{"formula": "S2 Se1 Sn2 Te1", "sg": "P3m1", "xc": "PBE+D3(BJ)", "a [angstrom]": 3.805, "cell parameter along the c axis [angstrom]": 11.96, "crystal density [g/cm^3]": 5.629, "mean distance to the closest neighbouring atom [angstrom]": 2.695}
{"formula": "Mo2 N4 W1 Zr1", "sg": "P2/m", "case": "uniaxial strain ∥ [010]: +3%", "xc": "r2SCAN", "a [angstrom]": 4.947, "length of lattice vector b [angstrom]": 3.013, "cell parameter along the c axis [angstrom]": 5.743, "crystal density [g/cm^3]": 10.15, "mean distance to the closest neighbouring atom [angstrom]": 2.189, "shortest Mo–X distance (X in the first shell) [angstrom]": 2.204}
{"formula": "Al2 As3 P3 Sb4", "sg": "P3m1", "case": "at a pressure of 3 GPa", "xc": "PBE+D3(BJ)", "a [angstrom]": 3.790, "cell parameter along the c axis [angstrom]": 24.29, "crystal density [g/cm^3]": 4.718, "mean distance to the closest neighbouring atom [angstrom]": 2.505, "shortest Sb–X distance (X in the first shell) [angstrom]": 2.595, "distance from Sb to its farthest first-shell neighbor [angstrom]": 2.680}
{"formula": "NaAlSi", "sg": "P4/nmm", "case": "+0.75% biaxial strain in the (001) plane", "xc": "PBEsol", "a [angstrom]": 4.133, "cell parameter along the c axis [angstrom]": 7.264, "crystal density [g/cm^3]": 2.089, "mean distance to the closest neighbouring atom [angstrom]": 2.746, "shortest Na–X distance (X in the first shell) [angstrom]": 3.105, "distance from Na to its farthest first-shell neighbor [angstrom]": 3.535, "expt.": "unstrained NaAlSi (anti-PbFCl type, tetragonal, P4/nmm): a = 4.122, c = 7.363 Å (XRD)"}
{"formula": "O3 Ru1 Sr1", "sg": "I4/mcm", "xc": "PBEsol", "a [angstrom]": 5.481, "cell parameter along the c axis [angstrom]": 7.905, "crystal density [g/cm^3]": 6.619, "mean distance to the closest neighbouring atom [angstrom]": 2.084, "shortest O–X distance (X in the first shell) [angstrom]": 1.972, "distance from O to its farthest first-shell neighbor [angstrom]": 1.976, "expt.": "O3 Ru1 Sr1 (orthorhombic, Pnma): density 6.484 g/cm³"}
{"formula": "Cl4 Cu1 In1", "sg": "Cmmm", "case": "at a pressure of 6 GPa", "xc": "PBEsol", "a [angstrom]": 7.938, "length of lattice vector b [angstrom]": 8.309, "cell parameter along the c axis [angstrom]": 3.643, "crystal density [g/cm^3]": 4.425, "mean distance to the closest neighbouring atom [angstrom]": 2.396}
{"formula": "S5 Ta1 V1", "sg": "I4mm", "case": "at a pressure of 3 GPa", "xc": "PBEsol", "a [angstrom]": 6.245, "cell parameter along the c axis [angstrom]": 10.54, "crystal density [g/cm^3]": 3.168, "mean distance to the closest neighbouring atom [angstrom]": 2.179, "shortest V–X distance (X in the first shell) [angstrom]": 2.116, "distance from V to its farthest first-shell neighbor [angstrom]": 2.202}
{"formula": "Fe7Co4Ni3", "sg": "P4/mmm", "case": "at 16 GPa", "xc": "PBEsol", "a [angstrom]": 2.797, "cell parameter along the c axis [angstrom]": 18.44, "crystal density [g/cm^3]": 9.241, "mean distance to the closest neighbouring atom [angstrom]": 2.373, "shortest Fe–X distance (X in the first shell) [angstrom]": 2.369, "distance from Fe to its farthest first-shell neighbor [angstrom]": 2.797}